Calculated properties

According to GGA-PBEsol, Ta5Fe [P4/mmm] has an elastic modulus C13 of 167.2 GPa, an elastic modulus C33 of 296.8 GPa, an elastic modulus C44 of 73.65 GPa, a maximum spin magnetic moment on a single atom of 0.816 μB, a Poisson's ratio (Hill) of 0.355 and a longitudinal sound speed in the polycrystalline material of 4.363 km/s. At the GGA-PBEsol level, Mn2RhB2 [Cmmm] (+4.5% shear deformation between [010] and [001]) shows a mean density of states in a window of roughly ±0.2 eV centred on E_F of 0.774 states/eV per atom, a spin polarization near the Fermi level of 22.14 %, a maximum spin magnetic moment on a single atom of 1.705 μB, an elastic strain energy of 9.362 meV/atom and a τ_shear of 7.171 GPa. According to SevenNet-0 (machine-learned potential), cesium auride oxide (Cs3AuO) [Pm-3m] has an E_form of -0.70 eV per atom. At the HSE level, Ba3O2Se [P-3m1] (at the lattice parameters of Ba3O2S) shows a calculated minimum vertical band gap of 2.715 eV. At the GGA-PBEsol level, FeCo4 [R-3m] (at the lattice parameters of IrCo4) shows a net spin moment of 1.85 μB/atom. In the lab, unstrained Fe0.2Co0.8 (alloy) shows a saturation moment per atom of 1.95 μB. According to HSE, magnesium silicon arsenide (MgSiAs2) [Pna2_1] has a calculated band gap of 2.08 eV. Experimentally, MgSiAs2 (I-42d) has a band gap of 1.83 eV. According to r2SCAN+D3(BJ), YHfInGa [F-43m] has an E_form of -0.33 eV per atom. According to r2SCAN+D4, LiSrTlCl6 [P312] has an electron band mass of 0.63 m₀. According to LDA, Ru3Al2Si [P4/mmm] (remark: doubtful: it includes the strain energy of another functional's geometry) has an E_form of -0.71 eV per atom. At the optB88-vdW level, thallium hexafluorophosphate (TlPF6) [R-3m] (+0.8% biaxial strain parallel to (0001)) shows an elastic strain energy of 0.336 meV/atom and an avg. in-plane stress (+ = tension) of 0.564 GPa. At the r2SCAN+rVV10 level, ZnCdTe2 [P3m1] shows a V/N of 34.5 Å3/atom. At the PET-OMAD-S (machine-learned potential) level, VAu [Pmma] (remark: without LO-TO splitting) shows a highest Γ-point phonon frequency of 248 cm-1. At the HSE level, HfTi2C3 [P3m1] shows a mean density of states in a window of roughly ±0.4 eV centred on E_F of 0.080 states/eV per atom. According to GGA-PBEsol, SrRh3Ga2 [P6/mmm] has an elastic modulus C44 of 76.44 GPa, a Poisson's ratio (Hill) of 0.290, a longitudinal sound speed in the polycrystalline material of 5.149 km/s, a polycrystalline transverse sound velocity of 2.802 km/s and a Debye temperature derived from elastic moduli of 359.6 K. At the HSE level, ScSnSbTe4 [R3m] (+1% axial strain in the [0001] direction) shows a calculated minimum vertical band gap of 0.730 eV. According to LDA+SOC, BaLi3 [Pmmm] (on the lattice of BaMg3) (remark: doubtful) has a mean density of states in a window of roughly ±0.2 eV centred on E_F of 0.806 states/eV per atom and a ⟨v_F⟩ of 3.630 10⁵ m/s. At the PET-OMat-S (machine-learned potential) level, Fe2Pd2Al [R-3m] (at the lattice parameters of Fe2Co2Al) (remark: without LO-TO splitting) shows a highest Γ-point phonon frequency of 435 cm-1. At the HSEsol level, Cu3In [Pm-3m] (at the lattice parameters of Ag3In) (remark: without LO-TO splitting) shows a highest Γ-point phonon frequency of 99 cm-1. According to PET-MAD-S 1.6 (machine-learned potential), ZrNbAl2Ga2 [Imm2] has an incompressibility of 129 GPa. At the GGA-PBEsol level, Cu2CdSiS4 [I-42m] shows an electron band mass of 0.17 m₀. According to r²SCAN, MgPb2SnS4 [C2/m] has a calculated band gap of 0.64 eV. According to GGA-PBEsol, LaTiAs [P4/nmm] has a resistivity ρ at 300 K of 38.6 μΩ·cm. According to GGA-PBEsol, RbRhSe2 [R3m] has an E_form of -0.71 eV per atom. At the HSE12s level, Hf2Zr2O [P-3m1] shows a calculated band gap of 0.00 eV.